Computed values

1. orthorhombic Sn$_5$Rh$_3$Y$_2$ (space group Cmc2$_1$), neutral Y vacancy, Y-rich growth conditions: DFT (PBEsol) defect formation energy 3.03 eV
2. cubic NiSrO$_3$ (221): DFT (r2SCAN) work function φ 5.22 eV
3. NiGe3S8F48 (space group C2/m): r2SCAN+rVV10 bulk modulus K 19 GPa
4. double perovskite RhMgLa$_2$O$_6$: DFT (r2SCAN) (remark: the magnetic order is undecided) magnetic moment 0.10 Bohr magnetons per atom
5. NaGaTe2 (space group I4/mcm): the study of doping limits (r2SCAN, against HSE06's band edges) n-type pinning energy below the CBM 0.08 eV, p-type dopability limit above the valence band edge -0.14 eV
6. PbNb12Se16 (space group P-1): r2SCAN+rVV10 shear elastic modulus 56 GPa, elastic modulus 138 GPa
7. tetragonal AgRh$_4$Sc$_5$ (space group P4/mmm): DFT (r2SCAN) mean E$_{vac}$ for a set of vacancies 1.48 eV
8. monoclinic In$_{32}$Te$_{31}$SeS$_{16}$ (space group Cm): HSEsol computed bandgap energy 1.80 eV
9. Hg2Sb3Cl (space group C2/c): G₀W₀@r2SCAN computed G0W0 band gap 1.11 eV
10. hexagonal Ni$_3$MnGe$_2$ (space group P6$_3$/mmc): r2SCAN+rVV10 magnetic moment 0.00 Bohr magnetons per atom
11. Cu3AsSe4 (space group I-42m), (102) surface: r2SCAN+rVV10 work function φ 5.39 eV
12. monoclinic Co$_6$Fe (010) (space group C2/m): DFT (r2SCAN) r²SCAN adsorption energy of O -0.49 eV
13. tetragonal ZrY$_4$N$_5$ (001) (space group I4/m): DFT (r2SCAN) (remark: on (001), nearest to N and Y) E$_a$(NH$_3$* dissociation, r2SCAN) 0.45 eV, final-state energy for NH$_3$ dissociation onto adjacent sites (r2SCAN) -0.83 eV, NH$_3$ dissociation TS energy (r2SCAN) -0.227 eV
14. NaBiS2 (space group I41/amd): DFT (r2SCAN) mass density 5.26 g/cm3, cohesion energy 3.17 eV atom⁻¹
15. orthorhombic IrNaGe (space group Pnma): DFT (r2SCAN) shear elastic modulus 39 GPa, elastic modulus 106 GPa
16. tetragonal HgPd$_5$Sb (space group P4/mmm): r2SCAN+rVV10 mass density 11.82 g/cm3, formation energy ΔE$_{cp}$ relative to the most competing phases 21 meV per atom, cohesion energy 4.01 eV atom⁻¹, DOS at E$_F$ 0.31 per eV per atom
17. orthorhombic Bi$_8$Pd$_4$Ca$_3$ (space group Pbam): revTPSS mass density 9.64 g/cm3, DOS at E$_F$ 0.39 per eV per atom
18. MoMnB2 (space group Amm2): DFT (r2SCAN) magnetic moment 0.00 Bohr magnetons per atom
19. HgBiSb (space group C2/m), (110) surface: r2SCAN+rVV10 work function φ 4.18 eV
20. trigonal Ga$_2$Co$_2$Ge (10-10) (space group P-3m1), NM calculation: r2SCAN+rVV10 work function φ 4.74 eV
21. tetradymite-type Sb$_2$Te$_2$Se: HSE06+D3 computed bandgap energy 0.30 eV [measured: band gap 0.34 eV (296 K, optical transmission)]
22. tetragonal Ga$_3$Ti$_2$ (210) (space group P4/m): DFT (r2SCAN) work function φ 4.30 eV
23. Bi8SnGe7Se20 (space group P3m1): r2SCAN+rVV10 mass density 6.80 g/cm3, formation energy ΔE$_{cp}$ relative to the most competing phases 39 meV per atom, cohesion energy 3.28 eV atom⁻¹
24. rhombohedral ScAgS$_2$ (11-20) (space group R3m): DFT (r2SCAN) E$_{ads}$ of NH$_3$ (r2SCAN) -1.27 eV